PET-OMat-S (machine-learned potential) predicts that B substituting for C in Nb2InC MAX phase (P63/mmc) (1 in 8) has a substitution energy of 0.2 eV.

PBEsol predicts that the (001) surface of CoNi (Pmmn) (8.5 Å film) has a net magnetic moment of 1.3 μB/atom.

r²SCAN gives a free-standing 2D crystal of trigonal TiPI (P3m1) (N = 2 layers) (remark: doubtful) an ionization energy of 3.9 eV.

LDA gives cubic ordered Sn0.125Si0.375Ge0.5 (P-43m) a volume of 22 Å³/atom.

r²SCAN predicts that the (11-20) surface of PbSnSe2 (R-3m) (4.3 Å film) has an electron affinity of 3.3 eV.

PBE predicts that monoclinic MnCoBi2Sb2 (Pm) has a density of 9.291 g/cm³, a mean distance to the nearest neighbour of 2.601 Å, a lattice constant a of 5.812 Å, a lattice constant b of 3.548 Å, a lattice constant c of 6.719 Å and a β of the conventional cell of 90.02 °.

Measurements on InSe (layered, R3m) find an electron affinity of 4.45 eV (few layers). HSE06@PBE predicts that a free-standing 2D crystal of β-indium(II) selenide (1 monolayer) has an electron affinity of 4.1 eV.

r²SCAN gives neutral V(Si) (site 1 of 2) in monoclinic ordered Ge0.25Si0.75O2 (P2/m) (simulation box of 48 atoms) a net spin moment of the cell of 3.958 μB and a largest spin moment on one atom of 0.484 μB.